Calculated properties

With DFT (PBEsol), we obtain for Ca3SSe2 (P-3m1) (at 0.5 GPa) a volume of 24.1 Å³/atom.
With DFT (PBEsol), we obtain for FeSbO4 (Cmmm) (remark: doubtful: it relaxed to a cell whose proportions differ from the given one's by over 8%) a volume of 11.2 Å³/atom.
With r2SCAN meta-GGA, we obtain for Fr2MoOI5 (I4mm) (-4.5% uniaxial strain along [110]) (remark: not the ground state) a volume of 43.8 Å³/atom.
Experimentally, SeOF2 (Pca21) has a volume of 16.44 Å³/atom (diffraction). Calculations on SeOF2 (P1) with optPBE-vdW yield a volume of 17.4 Å³/atom.
With r2SCAN+D3(BJ)-ATM, we obtain for ZrWS4 (Cm) a volume of 20.0 Å³/atom.
With EAM (force field), we obtain for MgAg2Cu (I4/mmm) a volume of 17.0 Å³/atom.
Calculations on Ti4Pd (I4/mmm) with PET-MAD-S 1.6 (machine-learned potential) yield a volume of 16.6 Å³/atom.
Calculations on MoF2Cl2 (P2/c) (at 4.5 GPa) with rVV10 yield a volume of 17.4 Å³/atom.
Experimentally, LiZnP (F-43m) has a volume of 16.08 Å³/atom (diffraction). Calculations on LiZnP (P6_3mc) with r2SCAN meta-GGA yield a volume of 14.9 Å³/atom.
With DFT (PBEsol), we obtain for Cs2NaGaI4 (P2/m) a volume of 43.2 Å³/atom.
With PET-OMAD-S (machine-learned potential), we obtain for Sr3BiO (Pm-3m) a volume of 26.9 Å³/atom.
With OFR2, we obtain for MoPt2-type CrNi2 a volume of 10.5 Å³/atom.
Calculations on BeZnCd4S6 (Cm) with r2SCAN meta-GGA yield a volume of 22.1 Å³/atom.
Experimentally, InP (F-43m) has a volume of 25.03 Å³/atom (diffraction). With CHGNet 0.3.0 (machine-learned potential), we obtain for rock-salt InP a volume of 21.2 Å³/atom.
With r2SCAN meta-GGA, we obtain for GeN (Pnnm) a volume of 14.6 Å³/atom.
Calculations on BeInAlSeS3 (P1) with DFT (PBEsol) yield a volume of 21.3 Å³/atom.